Computed values

[r2SCAN+rVV10] Cs2MgCl4 (space group Pnma), (101) surface plane, top layer half a plane of Cl, then half a plane of Cl and CsMg, from the bulk band edges: conduction band minimum below the vacuum level = 1.80 eV
[HSE06] Ba7Nb(BO3)6 (space group R-3), (3-2-12) surface plane, top layer O, then 2 O, from the bulk band edges: conduction band minimum below the vacuum level = 1.40 eV
[HSE06] Sr2SnGeTe4 (space group P2/m), (111) surface plane, top layer Sr2SnGeTe4, then Sr2SnGeTe4, from the bulk band edges: conduction band minimum below the vacuum level = 2.69 eV
[r²SCAN] hexagonal Na3P (space group P63/mmc), (10-10) surface plane, top layer half a plane of Na, then Na2P, from the bulk band edges: conduction band minimum below the vacuum level = 1.76 eV
[r²SCAN] MgBe2N2 (space group P-3m1), (10-12) surface plane, top layer N, then Be, from the bulk band edges: conduction band minimum below the vacuum level = 0.29 eV
[r2SCAN+U] LiMnFeF6 (space group P321), (10-10) surface plane, top layer half a plane of F, then half a plane of F and F, from the bulk band edges: conduction band minimum below the vacuum level = 5.46 eV
[HSE06] MnGeO4 (space group Cmmm), (110) surface plane, top layer O, then Mn, from the bulk band edges: conduction band minimum below the vacuum level = 6.70 eV
[r2SCAN+rVV10] YAgTe2 (space group P-421m), (001) surface plane, top layer 2 Te, then Y, from the bulk band edges: conduction band minimum below the vacuum level = 3.91 eV
[r²SCAN] Cu3In2GaSe6 (space group C2), (001) surface plane, top layer CuSe, then Ga, from the bulk band edges: conduction band minimum below the vacuum level = 4.85 eV
[HSE06] CaCu2F9 (space group P321), (01-12) surface, ending in CuF2 over F, from the bulk band edges (remark: The electron affinity lies outside the usual range, so it may be wrong): conduction band minimum below the vacuum level = 9.25 eV
[r²SCAN] Cu2AlBSe4 (space group I-4), (102) surface, ending in Se over Cu2AlBSe2, from the bulk band edges: conduction band minimum below the vacuum level = 3.48 eV
[HSE06] HgC4N3H5Cl2 (space group P21/m), (011) surface plane, top layer Cl (out of HCl2), then Hg, from the bulk band edges: conduction band minimum below the vacuum level = 3.48 eV
[r2SCAN+rVV10] BaAu2Se2 (space group I41/amd), (110) surface, ending in half a plane of Au over BaSe2, from the bulk band edges: conduction band minimum below the vacuum level = 3.99 eV
[HSE06] YAsP4 (space group P21/m), (10-1) surface plane, top layer As (out of YAs), then Y (out of YAs) and 2 P, from the bulk band edges: conduction band minimum below the vacuum level = 4.48 eV
[r2SCAN+U] La2MgVO6 (space group R-3), (0001) surface plane, top layer LaO3, then V, from the bulk band edges: conduction band minimum below the vacuum level = 2.53 eV
[HSE06] MgZnSnF6 (space group P312), (10-10) surface plane, top layer half a plane of SnF2, then Mg, from the bulk band edges: conduction band minimum below the vacuum level = 1.87 eV
[HSE06] Ba2As2S5 (space group Pca21), (100) surface plane, top layer S (out of AsS), then As (out of AsS), S, S, Ba2S, As2S, S, Ba2S, S, S, AsS, AsS, S, S, Ba2S, S, As2S, Ba2S, S, S, AsS, AsS and S, from the bulk band edges: conduction band minimum below the vacuum level = 3.65 eV
[r²SCAN] cubic SrTiO3 (space group Pm-3m), (100) surface plane, top layer half a plane of TiO2, then SrO, from the bulk band edges: conduction band minimum below the vacuum level = 3.57 eV [measured: SrTiO3 (perovskite, Pm-3m): electron affinity = 4.1 eV (single crystal)]
[r²SCAN] Ca3N2 (space group R-3c), (10-11) surface, ending in Ca over N, Ca and N, from the bulk band edges: conduction band minimum below the vacuum level = 1.81 eV
[r²SCAN] Ba2V3O9 (space group P21), (10-1) surface plane, top layer O (out of BaO), then Ba (out of BaO) and O, from the bulk band edges: conduction band minimum below the vacuum level = 3.61 eV
[HSE06] MnGa2F6 (space group C2/c), (110) surface, ending in MnF over 2 F, from the bulk band edges: conduction band minimum below the vacuum level = 1.66 eV
[HSE06] spurrite (Ca5Si2O8(CO3)), (010) surface plane, top layer half a plane of Ca4O2, then CaO2, CaO4, O2C, SiO, Ca2Si2O2, SiO, O2C, CaO4, CaO2, Ca4O2 and CaO2, from the bulk band edges: conduction band minimum below the vacuum level = -0.56 eV
[HSE06] Ag2MgSnSe4 (space group I-4), (112) surface plane, top layer 3 Se (out of 4 Se), then Ag2MgSn, from the bulk band edges: conduction band minimum below the vacuum level = 5.20 eV
[HSE06] ordered CdTe0.75S0.25 (space group Pmm2), (100) surface plane, top layer Cd2Te2, then Cd2TeS, from the bulk band edges: conduction band minimum below the vacuum level = 4.47 eV
[r²SCAN] Ca2InNbO6 (space group P21/c), (010) surface, ending in O over O, from the bulk band edges: conduction band minimum below the vacuum level = 3.32 eV
[HSE06] MgSO4 (space group Pnma), (021) surface plane, top layer 0.5 O (out of MgSO2), then half a plane of O, half a plane of O, MgSO1.5 (out of MgSO2) and O, from the bulk band edges: conduction band minimum below the vacuum level = 1.35 eV
[HSE06] BaAgScTe3 (space group P21/m), (100) surface plane, top layer Ag, then Te, from the bulk band edges: conduction band minimum below the vacuum level = 3.68 eV
[r²SCAN] Ca2Bi2O7 (space group Imma), (110) surface, ending in half a plane of O over O and 2 O, from the bulk band edges: conduction band minimum below the vacuum level = 6.19 eV
[HSE06] Be2GeSiAs4 (space group I-4), (110) surface, ending in BeGeAs2 over As, from the bulk band edges: conduction band minimum below the vacuum level = 4.17 eV
[r2SCAN+rVV10] Ag2FeSnSe4 (space group Pmn21), (100) surface plane, top layer half a plane of Ag2Se2, then FeSnSe2, from the bulk band edges: conduction band minimum below the vacuum level = 5.35 eV
[r²SCAN] LiAlSi (space group F-43m), (100) surface, ending in half a plane of Si over LiAl, from the bulk band edges: conduction band minimum below the vacuum level = 4.48 eV
[HSE06] CH5B9Br5Cs (space group P4/nmm), (001) surface, ending in half a plane of Cs over Br, from the bulk band edges: conduction band minimum below the vacuum level = 1.19 eV